DFT results

## wurtzite AlSb (P63mc), -1.5% biaxial strain in the (0001) plane
DFT-PBEsol results
volume: 28.7 Å³ per atom
experiment: unstrained AlSb (F-43m): volume = 28.86 Å³/atom (diffraction)